Computed values

r2SCAN meta-GGA predicts that an Au substitutional on Zn (Au_{Zn}) in Zn3CdS3Se (space group No. 160) (x_Au = 8.33%) has a lattice constant a of 7.909 Å, a lattice constant c of 9.662 Å, a mean distance from the doped site to its 4 nearest neighbours of 2.505 Å and a change in volume per atom of 0.624 %. DFT (PBE) gives C substituting for N (site 5 of 6) in InGa4AlN6 (space group P3m1) (1 in 24) a lattice constant a of 3.259 Å, a lattice constant c of 16.09 Å, a mean distance from the doped site to its 4 nearest neighbours of 1.981 Å and a change in volume per atom of 0.483 %. rev-vdW-DF2 gives FePS3 (space group No. 12) a lattice constant a of 5.831 Å, a lattice constant b of 10.15 Å, a lattice constant c of 6.566 Å, a density of 3.271 g/cm³, a mean distance to the nearest neighbour of 2.130 Å and a β of the conventional cell of 107.1 °. In the lab, it shows a = 5.95 Å (on the paper's own axes) and a density of 3.1 g/cm³ (X-ray density, X-ray diffraction). DFT (PBEsol) gives a Ga substitutional on Al (Ga_{Al}) (next to 6 Al, 6 Ni and 1 Pt) in Pt-Ni-Al compound PtNi3Al4 (space group No. 146) (x_Ga = 12.5%) a lattice constant a of 6.585 Å, a lattice constant c of 8.109 Å, a mean distance from the doped site to its 13 nearest neighbours of 2.689 Å and a change in volume per atom of 0.109 %. DFT (PBE) gives Mg5SSe3Te (space group No. 44) a lattice constant a of 4.279 Å, a lattice constant b of 4.281 Å, a lattice constant c of 29.99 Å, a density of 3.131 g/cm³, a mean distance to the nearest neighbour of 2.590 Å and a shortest distance between two atoms of 2.506 Å. DFT (PBEsol) gives rock-salt GaN (space group Fm-3m) a lattice constant a of 4.223 Å, a density of 7.386 g/cm³, a mean distance to the nearest neighbour of 2.111 Å and a mean distance from Ga to its 6 nearest neighbours of 2.111 Å. In the lab, GaN (wurtzite, P63mc) shows a density of 6.1 g/cm³ (300 K). DFT (PBEsol) gives a Fe substitutional on Ga (Fe_{Ga}) (site 3 of 5) in gallium aluminum arsenide Ga5AlAs6 (space group No. 156) (1 out of 15) a lattice constant a of 3.998 Å, a lattice constant c of 19.84 Å, a mean distance from the doped site to its 4 nearest neighbours of 2.375 Å and a change in volume per atom of -0.516 %. DFT (PBEsol) gives a N substitutional on S (N_{S}) in ZrHfGe2S8 (space group No. 89) (x_N = 6.25%) a lattice constant a of 6.292 Å, a lattice constant c of 5.508 Å, a mean distance from the doped site to its nearest neighbour of 1.883 Å and a change in volume per atom of -2.736 %. r2SCAN meta-GGA predicts that Mo3TiCN3 (space group No. 156) has a lattice constant a of 2.880 Å and a lattice constant c of 22.46 Å. DFT (PBE) gives a F substitutional on O (F_{O}) (site 1 of 2) in magnesium cadmium oxide Mg2CdO3 (space group No. 71) (x_F = 16.7%) a lattice constant a of 2.988 Å, a lattice constant b of 5.143 Å, a lattice constant c of 9.383 Å, a mean distance from the doped site to its 6 nearest neighbours of 2.389 Å and a change in volume per atom of 8.278 %. rev-vdW-DF2 gives a Sb substitutional on Se (Sb_{Se}) (site 3 of 3) in SnZrSSe3 (space group No. 156) (+2.4% equibiaxial strain parallel to (0001), Sb doping level 8.33%) a lattice constant a of 3.873 Å, a lattice constant c of 11.78 Å, a mean distance from the doped site to its 3 nearest neighbours of 3.002 Å and a change in volume per atom of -1.709 %. DFT (PBE) gives an Ag substitutional on Re (Ag_{Re}) in Ta-Re compound TaRe (space group No. 65) (1 out of 16) a lattice constant a of 3.212 Å, a lattice constant b of 4.602 Å, a lattice constant c of 4.460 Å, a mean distance from the doped site to its 8 nearest neighbours of 2.838 Å and a change in volume per atom of 0.546 %.